Computed values

lead hafnium oxide in I4/m | PBEsol | cell volume per atom 16.6 A^3/atom; vs measured: PbHfO3 (Pbam): volume = 13.97 Å³/atom (diffraction)
Nb$_5$C$_4$N in R$\bar{3}$m, pressure: 5 GPa | HSE06 | cell volume per atom 10.8 A^3/atom
carbon dioxide in Pbcn, pressure: 4 GPa | LDA | cell volume per atom 10.7 A^3/atom; vs measured: CO2 (Pa-3) at ambient pressure: volume = 14.82 Å³/atom (150 K, diffraction)
BaNbSb2 in R-3m | r2SCAN | cell volume per atom 30.1 A^3/atom
C$_4$F$_6$ in R$\bar{3}$m, pressure: 3 GPa | r2SCAN+D3(BJ) | cell volume per atom 11.3 A^3/atom
NbW$_7$ in P4/mmm, uniaxial strain ε = +2.4% along [110] | HSE06 | cell volume per atom 16.2 A^3/atom
YGe in P6$_3$/mmc, atoms initially in the NiAs-type arrangement | LDA | cell volume per atom 24.1 A^3/atom
CIN in R3m | r2SCAN+D3(BJ) | cell volume per atom 25.7 A^3/atom
FePSe in P2$_1$/c, uniaxial strain ε = -1.5% along [001] | r2SCAN | cell volume per atom 14.3 A^3/atom
BaSrCo$_4$P$_8$ in P4/mmm, biaxial ε$_∥$ = +1%, (001) plane | optB86b-vdW | cell volume per atom 17.1 A^3/atom
Sc2Au2Zn3 in C2/m | r2SCAN | cell volume per atom 17.6 A^3/atom
In$_6$GaN$_7$ in R3, uniaxial strain ε = -1.2% along [1$\bar{1}$00] | GFN1-xTB (tight binding) | cell volume per atom 16.5 A^3/atom
SbTeSe$_4$ in C2/m, ordered C2/m structure | r2SCAN+D3(BJ) | cell volume per atom 26.8 A^3/atom
C2H2N2O in Pnma | LDA | cell volume per atom 9.9 A^3/atom
Ge$_6$SSe$_2$Te$_3$ in C2/m | r2SCAN | cell volume per atom 23.9 A^3/atom
calcium pyroniobate in C2/m, biaxial ε$_∥$ = -2%, (001) plane | r2SCAN | cell volume per atom 15.8 A^3/atom; vs measured: unstrained Ca2Nb2O7 (Pna21): volume = 12.73 Å³/atom (293 K, diffraction)
PtNi15 in P-6m2 | PBEsol | cell volume per atom 10.8 A^3/atom
Ga$_7$AlSe$_5$S$_3$ in P3m1, biaxial ε$_∥$ = +2.25%, (0001) plane | r2SCAN+D3(BJ) | cell volume per atom 24.1 A^3/atom
IrCu$_3$Al$_4$ in Cmmm | MACE-MPA-0 (machine-learned potential) | cell volume per atom 13.3 A^3/atom
VHfS$_4$ in I$\bar{4}$ | PET-OMat-S (machine-learned potential) | cell volume per atom 28.2 A^3/atom
Mg$_2$Hg$_2$Zn$_3$CdS$_8$ in Pm | r2SCAN | cell volume per atom 22.6 A^3/atom
In$_2$Ga$_5$P$_6$Sb in R3m | PET-OMAD-S (machine-learned potential) | cell volume per atom 22.7 A^3/atom
Hg$_7$Cu in Cmmm | PBEsol | cell volume per atom 21.3 A^3/atom
zinc-blende cobalt mononitride, biaxial ε$_∥$ = +2%, (110) plane | PBEsol | cell volume per atom 9.5 A^3/atom
C$_6$H$_5$NO$_3$ in P2$_1$/m | r2SCAN+D3(BJ)-ATM | cell volume per atom 9.7 A^3/atom; vs measured: volume = 9.91 Å³/atom (125 K, diffraction)
GdY3Cu2O8 in Amm2, -1% uniaxial strain along [010] | PBEsol | cell volume per atom 12.1 A^3/atom
NiPd2CuSn4 in C2/m | HSE06 | cell volume per atom 18.9 A^3/atom
Pb$_2$FeSbO$_6$ in Fm$\bar{3}$m | PET-OMat-S (machine-learned potential) (remark: not the ground state) | cell volume per atom 13.2 A^3/atom
TiVO$_4$ in I4$_1$md, uniaxial strain ε = -1% along [100] | MACE-MPA-0 (machine-learned potential) | cell volume per atom 10.5 A^3/atom
Pb$_3$Sc$_2$Cr$_2$As$_2$O$_5$ in I4/mmm | SevenNet-l3i5 (machine-learned potential) | cell volume per atom 16.7 A^3/atom
YSe in P63mc | SCAN | cell volume per atom 31.8 A^3/atom; vs measured: YSe (Fm-3m): volume = 23.19 Å³/atom (diffraction)
Sb$_4$Se$_3$ in R$\bar{3}$m, biaxial ε$_∥$ = -1.5%, (0001) plane | r2SCAN+D3(BJ) | cell volume per atom 28.1 A^3/atom